Zr3TiVAg (I4/mmm) | SevenNet-0 (machine-learned potential) | cell volume per atom 19.8 Å³/atom
Pd4InSb3 (Imm2, orthorhombic) | MACE-MPA-0 (machine-learned potential) | cell volume per atom 21.0 Å³/atom
Zr2RhAu6 (C2/m) | PBEsol | cell volume per atom 17.3 Å³/atom
CrAgSrTe3 (P21/m, monoclinic) | PBEsol | cell volume per atom 26.0 Å³/atom
GaAl2P2Sb (Cm) | HSE06 | cell volume per atom 23.1 Å³/atom
PbSn3SSeTe2 (I4mm, tetragonal) | PET-OMat-S (machine-learned potential) | cell volume per atom 30.6 Å³/atom
In6YLa5 (Immm, orthorhombic) | PBEsol | cell volume per atom 28.8 Å³/atom
BaSiTe3 (P-1) | MS0 | cell volume per atom 38.7 Å³/atom
Sc5Co (P-1) | PBEsol | cell volume per atom 20.6 Å³/atom
Pt2NiCo21 (Immm, orthorhombic) | r2SCAN | cell volume per atom 11.3 Å³/atom
PdRhAs (P4/nmm, tetragonal) | PBEsol | cell volume per atom 15.2 Å³/atom
TaB (P21/m, monoclinic) | r2SCAN | cell volume per atom 11.3 Å³/atom; vs measured: TaB (Cmcm): volume 11.21 Å³/atom (diffraction)
YPdBi2 (P4/nmm) | PET-OMAD-S (machine-learned potential) | cell volume per atom 24.3 Å³/atom
BiSbSe2Te (P21/m, monoclinic) | rVV10 | cell volume per atom 31.1 Å³/atom
ordered Cu2Si0.5Ge0.5Te3 (Cm, monoclinic) | BEEF-vdW | cell volume per atom 28.0 Å³/atom
Ba2SiSe3S (P21, monoclinic) | MACE-MPA-0 (machine-learned potential) | cell volume per atom 30.8 Å³/atom
Zn2SrF6 (P-31m, trigonal) | r²SCAN+D3(BJ)-ATM | cell volume per atom 14.0 Å³/atom
BeZnSiGeAs4 (I-4) | PBEsol | cell volume per atom 20.5 Å³/atom
SiS2 (C2/c, monoclinic) | r²SCAN+D3(BJ) | cell volume per atom 24.1 Å³/atom; vs measured: SiS2 (I-42d): volume 21.34 Å³/atom (diffraction)
Ni5Co (P4/mmm, tetragonal) | PBEsol | cell volume per atom 10.4 Å³/atom
ZrHfCN (I-4m2, tetragonal) | r2SCAN | cell volume per atom 12.3 Å³/atom
Al2CuTi (R-3m, rhombohedral) | PET-OMAD-S (machine-learned potential) | cell volume per atom 14.9 Å³/atom
Ba9BiAs2O3 (P-3m1) | r2SCAN | cell volume per atom 30.6 Å³/atom
TaW2Mo4 (I4mm) | PET-MAD-S 1.6 (machine-learned potential) | cell volume per atom 16.1 Å³/atom
ZnAgCr4Te5Se3 (Cm, monoclinic) | r2SCAN | cell volume per atom 24.6 Å³/atom
Cs2Ge3Te5 (C2/m, monoclinic) | PBEsol | cell volume per atom 37.2 Å³/atom
Mo3CAs (Cmcm, orthorhombic) | r²SCAN+D3(BJ)-ATM | cell volume per atom 13.5 Å³/atom
Be2Zr (P6/mmm) | r2SCAN | cell volume per atom 13.7 Å³/atom
ordered SrPb2Te1.5Se1.5 (C2/m, monoclinic) | PET-OMat-S (machine-learned potential) | cell volume per atom 33.4 Å³/atom
corundum-type In2S3 | r²SCAN+D4 | cell volume per atom 22.1 Å³/atom; vs measured: volume 21.83 Å³/atom (diffraction)
ReBaF6 (R-3m, rhombohedral) | r²SCAN+rVV10 | cell volume per atom 14.6 Å³/atom
Cu2MgSiS2TeSe (Cm, monoclinic) | PBEsol+D3(BJ) | cell volume per atom 20.3 Å³/atom